Simulation summary

Hf₃S₅ (space group No. 166)
functional: r2SCAN+rVV10
enthalpy of formation: -1.7 eV atom⁻¹

Co₂Ga₃Pd (space group No. 164)
functional: DFT (r2SCAN)
rigidity modulus: 67 GPa
modulus of elasticity in tension: 177 GPa

FeInO₅Pt (space group No. 8)
functional: r2SCAN+U
calculated Eg (direct): 1.83 eV

MnTe (space group F-43m)
functional: r2SCAN+rVV10
compression modulus: 42 GPa
observed: MnTe (F-43m): bulk modulus = 37 GPa (film, from Brillouin-scattering elastic constants)